With PBEsol, we obtain for ilmenite-type LiNbO3 [R-3] a volume of 11.0 Å³/atom. Experimentally, LiNbO3 (R-3) has a volume of 11.26 Å³/atom (diffraction).
With r²SCAN+D3(BJ), we obtain for SnSSe [Cm] a volume of 24.7 Å³/atom.
With MACE-MPA-0+D3(BJ) (machine-learned potential), we obtain for delafossite CuRhO2 a volume of 11.9 Å³/atom. Measurements on it find a volume of 11.71 Å³/atom (diffraction).
With EAM (force field), we obtain for Ta2W3 [Fmmm] a volume of 16.6 Å³/atom.
With PBEsol, we obtain for LiNbO3-type LiTaO3 a volume of 10.5 Å³/atom. Experiment gives LiTaO3 (R3c) a volume of 10.57 Å³/atom (293 K, diffraction).
Calculations on Ag [Fm-3m] with PET-OMat-S (machine-learned potential) yield a volume of 17.9 Å³/atom. Experimentally, it has a volume of 16.87 Å³/atom (diffraction).
Calculations on ScNbCo2Sb2 [R3m] with MACE-MPA-0 (machine-learned potential) yield a volume of 18.1 Å³/atom.
With PBE, we obtain for L12 PdAu3 [Pm-3m] a volume of 17.2 Å³/atom.
Calculations on arsenopyrite-type FeSbS with PBEsol yield a volume of 16.0 Å³/atom. When it is measured, the volume is 16.59 Å³/atom (diffraction).
With MACE-MPA-0 (machine-learned potential), we obtain for Li2TaNbO6 [Amm2] a volume of 14.7 Å³/atom.
With Stillinger-Weber (force field), we obtain for ordered HgTe0.75Se0.25 [P-43m] a volume of 32.3 Å³/atom.
Calculations on ordered InAl0.5Ga0.5O3 [R3] with PBEsol yield a volume of 10.6 Å³/atom.
Calculations on ordered Mg0.5Zn0.375Cd0.125Te [R3m] with PET-OMat-S (machine-learned potential) yield a volume of 32.9 Å³/atom.
With PET-OMat-S (machine-learned potential), we obtain for ordered Ga0.5Al0.5As0.25Sb0.75 [R3m] a volume of 28.4 Å³/atom.
With SCAN, we obtain for CaNiH3 [Pm-3m] a volume of 8.5 Å³/atom. As measured, it has a volume of 8.96 Å³/atom (diffraction).
With PBE, we obtain for ScInO3 [R3c] a volume of 12.6 Å³/atom.
With PBE, we obtain for CuPd5P2As2 [Fmm2] a volume of 18.5 Å³/atom.
Calculations on ordered Cd0.5Zn0.5O [R3m] with PBEsol yield a volume of 13.8 Å³/atom.
With r²SCAN+rVV10, we obtain for Fe8CN [Fm-3m] a volume of 11.0 Å³/atom.
Calculations on As2Se3 [C2/m] with PET-OMAD-S+D3(BJ) (machine-learned potential) yield a volume of 21.3 Å³/atom. As measured, it has a volume of 23.13 Å³/atom (diffraction).
With PBEsol, we obtain for AgCu2AuSn2 [I4mm] a volume of 17.7 Å³/atom.
With MACE-MPA-0+D3(BJ) (machine-learned potential), we obtain for AlBNP [P-6m2] (remark: doubtful: it relaxed to a cell whose proportions differ from the given one's by over 8%) a volume of 13.0 Å³/atom.
Calculations on Si4Ge3C [P-43m] with LDA yield a volume of 17.8 Å³/atom.
Calculations on WSSe [Cm] with SevenNet-0+D3(BJ) (machine-learned potential) yield a volume of 18.8 Å³/atom.
With MACE-MPA-0 (machine-learned potential), we obtain for TiAlGa2O6 [R3] a volume of 9.9 Å³/atom.
Calculations on Ga2AlAsSb2 [Imm2] with PBE yield a volume of 27.8 Å³/atom.
Calculations on Li3Cl2I [I4/mmm] with PET-OMAD-S (machine-learned potential) yield a volume of 19.9 Å³/atom.
Calculations on RuNi2Si6 [I4/mmm] with PBE yield a volume of 14.0 Å³/atom.
With r2SCAN, we obtain for BiSbTe3 [C2/m] a volume of 35.2 Å³/atom.
Calculations on LiCdPtSn [F-43m] with PET-OMAD-S (machine-learned potential) yield a volume of 17.1 Å³/atom.
With PBE+D3(BJ), we obtain for 1T-PtSe2 a volume of 19.7 Å³/atom. Measurements on PtSe2 (P-3m1) find a volume of 20.18 Å³/atom (diffraction).
With r2SCAN, we obtain for ordered Al0.75Ga0.25P [P-43m] a volume of 20.4 Å³/atom.